Calculated properties

Rb2TeSOF4 [Cm] | DFT-r2SCAN | atomic volume: 20 Å³/atom
RbF2 [I4/mmm], +3% uniaxial strain along [100] | SevenNet-l3i5 (machine-learned potential) | atomic volume: 20 Å³/atom
Cd3Zn2SSe4 [Imm2], +1.5% biaxial strain in the (001) plane | PET-OMAD-S+D3(BJ) (machine-learned potential) | atomic volume: 24 Å³/atom
ZnBeTe2 [Pmc21] | DFT-PBEsol | atomic volume: 25 Å³/atom
PtIrScAl [F-43m] | DFT-HSE06 | atomic volume: 15 Å³/atom
NaF [P63/mmc] | PBEsol+D3 | atomic volume: 15 Å³/atom [lab value: NaF (Fm-3m): volume 12.49 Å³/atom (341 K, diffraction)]
Zn5Ni4Pd [P4/mmm] | DFT-r2SCAN | atomic volume: 12 Å³/atom
Zr2Ge [I4/mcm] | r²SCAN+rVV10 | atomic volume: 20 Å³/atom
TiWTaC3 [Imm2] | DFT-r2SCAN | atomic volume: 10 Å³/atom
WBi2O6 [Aea2], -2.25% uniaxial strain along [010] | DFT-r2SCAN | atomic volume: 14 Å³/atom [lab value: unstrained WBi2O6 (Pca21): volume 13.53 Å³/atom (296 K, diffraction)]
AgMgCl3 [R-3] | PET-OMAD-S+D3(BJ) (machine-learned potential) | atomic volume: 21 Å³/atom
MgHgBeTe3 [Imm2] | revPBE0 | atomic volume: 31 Å³/atom
Ca4Li2PNSe2 [I4/mmm] | DFT-PBEsol | atomic volume: 21 Å³/atom
WCr3Sb8 [P422], -3.6% biaxial strain in the (110) plane | DFT-HSE06 | atomic volume: 21 Å³/atom
CuCdCsSe2 [Cmme] | DFT-HSE06 | atomic volume: 31 Å³/atom
Al3CuNbTa [R3m] | DFT-r2SCAN | atomic volume: 15 Å³/atom
SnMgO3 [Pnma] | PET-MAD-S 1.6 (machine-learned potential) | atomic volume: 11 Å³/atom
Cs2TeN2 [R-3m] | WC | atomic volume: 34 Å³/atom
Lu2PbI2 [R-3m] | r²SCAN+D3(BJ) | atomic volume: 34 Å³/atom
SnSiGe2 [Pmm2], at 1.5 GPa | GFN1-xTB (tight binding) | atomic volume: 25 Å³/atom
sphalerite ZnSe | DFT-r2SCAN | atomic volume: 23 Å³/atom [lab value: volume 22.55 Å³/atom (diffraction)]
SnPb4Se5 [C2/m] | DFT-HSE06 | atomic volume: 29 Å³/atom
Pb5SeTe4 [C2/m], +1% biaxial strain in the (010) plane | DFT (LDA) | atomic volume: 32 Å³/atom
Al4PdNiRu4 [Amm2], -0.5% uniaxial strain along [001] | MACE-MPA-0 (machine-learned potential) | atomic volume: 14 Å³/atom
GaAlN2 [Pmn21] | vdW-DF2 | atomic volume: 12 Å³/atom
In3Zr2Mg [P4/mmm] | DFT-r2SCAN | atomic volume: 22 Å³/atom
ZnHg2Cd2Te5 [R3m] | DFT-PBEsol | atomic volume: 33 Å³/atom
FeZrBa2O6 [Fm-3m] | DFT-HSE06 | atomic volume: 13 Å³/atom
Al5GaPAs5 [P3m1], +1.2% biaxial strain in the (0001) plane | GFN1-xTB (tight binding) | atomic volume: 22 Å³/atom
Zn2CdSe3 [Imm2], at 1 GPa | vdW-DF-C09 | atomic volume: 24 Å³/atom
Nb3MoS8 [R3m], -3% biaxial strain in the (0001) plane | GFN1-xTB (tight binding) (remark: doubtful: it relaxed to a cell whose proportions differ from the given one's by over 8%) | atomic volume: 15 Å³/atom
NdBaN [P4/nmm] | DFT-PBEsol | atomic volume: 28 Å³/atom